Simulation summary

fluorite-type purple plague; optPBE-vdW; volume 19 A^3/atom [experimental value: volume 18.00 Å³/atom (diffraction)]
LaAuCuGaSn in P4/nmm, 1/1 superlattice; PBEsol; theoretical density 9.511 g cm⁻³; average nearest-neighbor distance 2.665 Å; length of lattice vector a 4.464 Å; c-axis length 10.30 Å; average distance from Ga to its 4 nearest neighbors 2.551 Å; average distance from Sn to its 4 nearest neighbors 2.649 Å